DFT results

compound, symmetry, system, method, remark, volume [Å³/atom], experimental value
HfMoSe4, P-6m2, pressurized to 6 GPa, rev-vdW-DF2, -, 20.3, -
Al2Pt, P4/mmm, -, MACE-MPA-0 (machine-learned potential), doubtful: it relaxed to a cell whose proportions differ from the given one's by over 8%, 17.6, Al2Pt (Fm-3m): volume 17.20 Å³/atom (diffraction)
Sn2Te3S, Cm, -, rev-vdW-DF2, -, 29.3, -
Hf2Ag, I4/mmm, pressurized to 1.5 GPa, DFT (PBEsol), -, 19.6, -